Simulation summary

At the HSEsol level, C11b Cr2Al (space group I4/mmm) (at 2 GPa) shows an average volume per atom of 11.8 Å3/atom. According to r2SCAN+D3(BJ), orthorhombic In3Al2As3Sb2 (space group No. 44) has an optical transition energy (median) of 3.903 eV. According to PET-MAD-S 1.6 (machine-learned potential), SrPbH6 (space group R-3) has an average volume per atom of 12.1 Å3/atom. According to r2SCAN, Li3AgLu4Te8 (space group P-3m1) has a calculated lowest direct bandgap of 1.221 eV. According to r2SCAN, cubic strontium zirconium tin oxide (Sr2ZrSnO6) (space group No. 225) has a formation energy of -3.02 eV per atom. At the r2SCAN-L level, hexagonal TeSe (space group No. 194) shows a formation energy of 0.26 eV per atom. At the PET-OMat-S (machine-learned potential) level, rhombohedral lutetium rhodium oxide (Lu3RhO) (space group No. 167) shows an elastic stiffness coefficient c44 of 46.51 GPa, a polycrystalline Poisson's ratio ν (Hill average) of 0.319, a longitudinal wave speed cL in a polycrystal of 3.724 km/s, a vt (polycrystal) of 1.920 km/s and a Debye temperature ΘD from the average sound velocity of 240.7 K. At the PET-OMat-S (machine-learned potential) level, cubic cesium silver bismuth bromide (Cs2AgBiBr6) (space group No. 225) (+1.2% biaxial strain parallel to (001)) shows an average volume per atom of 38.3 Å3/atom. At the MACE-MPA-0 (machine-learned potential) level, Ba3CaGe2O9 (space group P-3m1) shows a lowest ω_opt(Γ) (< 0 if imaginary) of -132.6 cm⁻¹. At the r2SCAN level, tetragonal Sc-Zn-Bi compound ScZnBi (space group No. 139) (same cell size and shape as TiZnBi) shows an average nearest-neighbor distance ⟨dNN⟩ of 2.808 Å and a mean Sc-site bond distance (CN = 12) of 2.960 Å. According to LDA, trigonal indium selenide (In2Se) (space group No. 164) has an electronic density of states near the Fermi level (within about 0.2 eV) of 0.306 states/eV per atom. According to r2SCAN, trigonal SnSiO4 (space group No. 149) (-3% biaxial strain parallel to (0001)) has a lattice parameter a of 5.140 Å, a cell parameter along the c axis of 19.43 Å, a D_calc of 3.150 g/cm^3, an average nearest-neighbor distance ⟨dNN⟩ of 1.754 Å, a shortest bond length from Si to its first coordination sphere of 1.602 Å and a longest Si–X distance (X = first-shell neighbor) of 1.613 Å. According to HSE06, CdHgSeTe (space group R3m) has a formation energy of -0.46 eV per atom. According to HSE06, LiSb3O4Br2 (space group Amm2) (+2% biaxial strain in the (100) plane) has a calculated lowest direct bandgap of 3.342 eV, a directionally averaged hole effective mass (harmonic mean) of 0.977 m_e, a ΔE vs. the undeformed cell of 4.899 meV per atom and an average in-plane stress (σxx + σyy)/2 (tensile > 0) of 2.100 GPa. At the PBEsol level, D024 TiPt3 (space group P63/mmc) (+1% biaxial strain in the (0001) plane) (remark: doubtful: the average over energy may be far from the value at the Fermi level itself, and can even change the other way) shows an electronic density of states near the Fermi level (within about 0.4 eV) of 0.572 states/eV per atom. According to PBEsol, tetragonal silver tungsten oxide (Ag4WO5) (space group No. 87) (+2% biaxial strain parallel to (001), zero out-of-plane strain) has a ΔE vs. the undeformed cell of 3.590 meV per atom and an average in-plane stress (σxx + σyy)/2 (tensile > 0) of 2.379 GPa. At the HSE06 level, α-MoB2 shows an average volume per atom of 8.6 Å3/atom. In the lab, it shows a volume of 8.27 Å³/atom (diffraction). At the MEAM (force field) level, Pt2Mo-type VNi2 (space group Immm) (+2.4% biaxial strain in the (001) plane) (remark: doubtful: it relaxed to a cell whose proportions differ from the given one's by over 8%) shows an average volume per atom of 12.5 Å3/atom. Measurements on unstrained VNi2 (Immm) find a volume of 11.57 Å³/atom (diffraction). At the HSE06 level, MgZrNi4 (space group F-43m) shows a calculated bandgap energy of 0.00 eV. According to TM, stibnite Sb2S3 (space group No. 62) ([001]–[010] shear strain: +0.75%) has a calculated lowest direct bandgap of 1.440 eV. In the lab, unstrained Sb2S3 (Pnma) shows a smallest direct gap of 1.72 eV (single crystal, optical absorption). At the MACE-MPA-0 (machine-learned potential) level, tetragonal cesium lithium tin chloride (CsLiSn4Cl10) (space group No. 97) (remark: without LO-TO splitting) shows an ω_max(Γ) of 249 cm⁻¹. At the r2SCAN level, orthorhombic chromium tantalum molybdenum carbide (Cr2TaMoC4) (space group No. 25) (+0.75% uniaxial strain parallel to [010]) shows a longest Ta–X distance (X = first-shell neighbor) of 2.245 Å and a ⟨ε⊥⟩ of -0.164 %. According to BEEF-vdW, orthorhombic Ti-Ru-Cu compound Ti4Ru3Cu (space group No. 69) has an electronic density of states near the Fermi level (within about 0.4 eV) of 0.637 states/eV per atom. According to PBEsol, CoPtTi2Si4 (space group Pm) (on the lattice of CoPtNi2Si4) has an electronic density of states near the Fermi level (within about 0.2 eV) of 0.607 states/eV per atom. According to OFR2, MgZrF6 (space group P4/mmm) (+2.4% biaxial strain in the (001) plane, other dimensions held) has a ΔE vs. the undeformed cell of 14.09 meV per atom and an average in-plane stress (σxx + σyy)/2 (tensile > 0) of 5.379 GPa. At the PBEsol level, orthorhombic cerium iron germanide (Ce2FeGe4) (space group No. 38) (+2% strain along the [100] axis, no transverse cell relaxation) shows an electronic density of states near the Fermi level (within about 0.2 eV) of 1.579 states/eV per atom, a spin polarisation in the vicinity of the Fermi level of -24.88 %, a largest atomic spin magnetic moment of 0.986 μ_B, a ΔE vs. the undeformed cell of 4.576 meV per atom and a stress along the uniaxial loading direction (positive for tension) of 3.619 GPa. At the r2SCAN level, orthorhombic SrAg2GeS4 (space group No. 31) (-1.5% biaxial strain parallel to (100)) shows an effective mass of electrons of 0.23 m_e. According to rVV10, cubic C4H6AuF6N2P (space group No. 205) (-1% uniaxial strain parallel to [110]) has an average volume per atom of 11.4 Å3/atom. As measured, unstrained C4H6AuF6N2P (Pa-3) has a volume of 11.80 Å³/atom (90 K, diffraction). At the r2SCAN level, trigonal Mo-Ru compound Mo2Ru3 (space group No. 156) (-0.75% uniaxial strain parallel to [0001]) shows an electronic density of states near the Fermi level (within about 0.2 eV) of 0.881 states/eV per atom, a ΔE vs. the undeformed cell of 1.232 meV per atom and a stress along the uniaxial loading direction (positive for tension) of -3.477 GPa. At the PBEsol level, rhombohedral chromium titanium molybdenum nitride (CrTi5MoN7) (space group No. 160) shows an average volume per atom of 9.2 Å3/atom. According to PBEsol, CaCdPH (space group R-3m) has an elastic stiffness coefficient c13 of 29.14 GPa, an elastic stiffness coefficient c33 of 81.33 GPa, an elastic stiffness coefficient c44 of 40.29 GPa, a polycrystalline Poisson's ratio ν (Hill average) of 0.221, a longitudinal wave speed cL in a polycrystal of 5.070 km/s and a vt (polycrystal) of 3.034 km/s. According to PET-OMat-S (machine-learned potential), monoclinic Mn-Ni-Cu compound MnNiCu5 (space group No. 8) (remark: not the ground state; without LO-TO splitting) has an ω_max(Γ) of 261 cm⁻¹.